At the DFT (LDA) level, tetragonal TiSi₃C₄ (P-4m2) (remark: doubtful: it includes the strain energy of another functional's geometry) shows a formation energy of -0.15 eV per atom.
According to DFT (PBEsol), fluorite-type LuH₂ (Fm-3m) ((001)-plane biaxial strain: +1.5%) (remark: without LO-TO splitting) has a highest zone-center phonon frequency of 1188 cm⁻¹. When unstrained LuH2 (Fm-3m) is measured, the highest zone-centre phonon is 1200 cm⁻¹ (powder, Raman spectroscopy).
At the SevenNet-0 (machine-learned potential) level, cubic Ru₂GeSi (Fm-3m) (remark: without LO-TO splitting) shows a highest zone-center phonon frequency of 170 cm⁻¹.
According to PET-OMat-S (machine-learned potential), RhPtTi2 (P4/mmm) (remark: without LO-TO splitting) has a highest zone-center phonon frequency of 287 cm⁻¹.
At the DFT (PBEsol) level, zinc-blende InP (F-43m) (+1.2% [111] uniaxial strain) shows a lattice constant a of 5.894 Å, a density of 4.730 g/cm³, a mean distance to the nearest neighbour of 2.549 Å, a shortest distance from In to its first shell of neighbours of 2.549 Å, a longest distance from In to its first shell of neighbours of 2.561 Å and a mean transverse strain of -0.280 %. In experiments on unstrained InP (F-43m), the density is 4.79 g/cm³ (theoretical density). In experiments on unstrained InP (cubic, F-43m), a = 5.869 Å.
According to DFT (LDA), rhombohedral CaCN₂ (R-3m) has a hole mass (harmonic mean over directions) of 0.763 m_e.
At the SCC-DFTB (tight binding) level, hcp Ag (P63/mmc) (started as hcp) shows a density of states within about 0.2 eV of the Fermi level of 0.354 states/eV per atom, a mean Fermi velocity of 10.76 10⁵ m/s and an energy relative to the fcc structure of -1.00 meV/atom.
At the PET-OMAD-S (machine-learned potential) level, NaCl-type LiH shows a bulk modulus of 37 GPa. In experiments on it, the bulk modulus is 32.4 GPa.
According to DFT (PBEsol), trigonal Sc₂C (P-3m1) (fixed Ta₂C cell) has a density of states within about 0.2 eV of the Fermi level of 1.019 states/eV per atom and a mean Fermi velocity of 1.942 10⁵ m/s.
According to DFT (PBEsol), rhombohedral GeTe (-3% [1-100] uniaxial strain) has a bulk modulus of 44 GPa. Experimentally, unstrained GeTe (R3m) has a bulk modulus of 36.7 GPa (resonant ultrasound spectroscopy at room temperature).
At the DFT (r2SCAN) level, hexagonal YCo₃B₂ (P6/mmm) shows a calculated band gap of 0.00 eV. When it is measured, the band gap is 0 eV (a metal, no gap).
At the LAK level, BeTe (F-43m) (+1.6% biaxial strain in the (001) plane, other dimensions held) shows an energy relative to the unstrained cell of 4.945 meV/atom and a mean in-plane stress, positive in tension of 2.046 GPa.